First-principles data

| crystal | space group | experiment | method | result |
|---|---|---|---|---|
| CdBa$_{2}$B$_{6}$O$_{12}$ | #148 | - | r2SCAN | zz component of the B electric-field-gradient tensor in its principal axis system 2.57 ×10²¹ V/m²; EFG asymmetry parameter η at the B site 0.64; B quadrupolar coupling constant C$_{Q}$ (absolute value) 2.52 MHz; position of the highest-frequency peak in the boron NQR spectrum 1.34 MHz |
| intermetallic Zr$_{3}$RhPt$_{2}$Zn$_{3}$ | #189 | - | r2SCAN | zirconium 4d density of states at the Fermi energy per eV per zirconium atom 1.01; rhodium 4d density of states at the Fermi energy per eV per rhodium atom 0.48; platinum 5d density of states at the Fermi energy per eV per platinum atom 0.17; zinc 3d density of states at the Fermi energy per eV per zinc atom 0.011 |
| intermetallic Mg$_{3}$IrPd$_{2}$Sn$_{3}$ | #189 | - | r2SCAN | formation energy -0.4 eV atom⁻¹ |
| rubidium sodium scandium fluoride Rb$_{2}$NaScF$_{6}$ | #225 | - | r2SCAN | zz component of the Rb electric-field-gradient tensor in its principal axis system 0.00 ×10²¹ V/m²; zz component of the Na electric-field-gradient tensor in its principal axis system 0.00 ×10²¹ V/m²; zz component of the Sc electric-field-gradient tensor in its principal axis system 0.00 ×10²¹ V/m²; zz component of the F electric-field-gradient tensor in its principal axis system 2.07 ×10²¹ V/m²; EFG asymmetry parameter η at the F site 0.00 |
| intermetallic CsMg$_{4}$Pb$_{2}$ | #166 | - | r2SCAN | lead 6s density of states at the Fermi energy per eV per lead atom 0.008; lead 6p density of states at the Fermi energy per eV per lead atom 0.40 |
| (HBr)2(Se2Br2) | P1 | - | r2SCAN+rVV10 | energy above the convex hull 28 meV per atom; cohesive energy per atom 2.15 eV atom⁻¹; crystal density 3.53 g/cm^3 |
| GaTeCl | Pnnm | - | r2SCAN+rVV10 | m*$_{e}$ (∥ layers) 0.33 m₀; conduction-band density-of-states effective mass 1.4 m₀; N$_{c}$ at 300 K 4.3e+19 cm^-3; energy difference between the first and second conduction bands 0.00 eV; effective mass of a hole (m*$_{h}$) 0.47 m₀; hole effective mass parallel to the layers 0.33 m₀ |
| MgMnCrS4 | C2/c | - | HSE06 | theoretical direct band gap 0.92 eV |
| thallium indium tin bromide Tl$_{3}$In$_{3}$SnBr$_{8}$ | #166 | - | r2SCAN+rVV10 | Bader partial charge averaged over Tl sites 0.67 e; Bader partial charge averaged over In sites 0.73 e; Bader partial charge averaged over Sn sites 1.19 e; Bader partial charge averaged over Br sites -0.67 e |
| ZnMnAs2O7 | P21/c | - | r2SCAN+U | elastic tensor component C$_{46}$ -13.6 GPa |
| lead hafnium titanium oxide Pb$_{5}$HfTi$_{4}$O$_{15}$ | #8 | - | r2SCAN | Bader partial charge averaged over Pb sites 1.42 e; Bader partial charge averaged over Hf sites 2.65 e; Bader partial charge averaged over Ti sites 2.30 e; Bader partial charge averaged over O sites -1.26 e |
| PbCl2-type SnCl$_{2}$ | - | bulk modulus 31 GPa (powder, high-pressure XRD equation of state) | r2SCAN+rVV10 | pressure coefficient of the band gap dE_g/dP -6.9 meV/GPa; theoretical volumetric deformation potential of the energy gap 0.13 eV; theoretical volume deformation potential of the minimum direct band gap -1.10 eV; bulk modulus 19.0 GPa |
| calcium lanthanum manganese oxide CaLa$_{2}$MnO$_{6}$ | #148 | - | HSE06 | largest absolute integrated magnetization in any Mn atomic sphere 2.63 μ_B |
| K3GaSb2 | Ibam | - | r2SCAN+rVV10 | conduction-band density-of-states effective mass 0.99 m₀; N$_{c}$ at 300 K 2.5e+19 cm^-3; energy difference between the first and second conduction bands 0.58 eV; effective mass of a hole (m*$_{h}$) 1.7 m₀; valence-band density-of-states effective mass 3.6 m₀; valence band effective density of states N$_{v}$ at 300 K 1.7e+20 cm^-3 |
| Na2AsTe2 | P212121 | - | r2SCAN+rVV10 | theoretical E$_{g}$ 1.4 eV |
| C15H12N4 | P-1 | - | r2SCAN+rVV10 shifted to the HSE06 gap | long-wavelength refractive index 1.79; optical permittivity ε$_{opt}$ 3.20; refractive index n (λ = 589 nm) 1.84; long-wavelength birefringence 0.499; optical birefringence at 589 nm 0.562; Abbe value 22 |